{"compound": "TiZrN2Cl2", "space_group": "P2/m", "system": "two-dimensional crystal, 2 layers", "method": "DFT-LDA", "remark": "doubtful: it includes the strain energy of another functional's geometry", "cleaving energy [J/m²]": 0.21}
{"compound": "MnP-type zirconium monotelluride", "method": "DFT (PBE)", "lattice parameter a [angstrom]": 7.433, "cell parameter along the b axis [angstrom]": 3.791, "c [angstrom]": 7.022, "density [g/cm^3]": 7.345, "average nearest-neighbor distance [angstrom]": 2.889, "smallest interatomic separation [angstrom]": 2.889, "experimental value": "a = 7.391, b = 3.772, c = 6.943 Å (293 K, diffraction, on the paper's own axes)"}